## orthorhombic CoLuSn [Pnma, No. 62]
r2SCAN+rVV10 results
volume: 20 Å3/atom

## cubic uranium dodecaboride [Fm-3m, No. 225]
r2SCAN+rVV10 results
volume: 8 Å3/atom
lab value: volume = 8.01 Å³/atom (diffraction)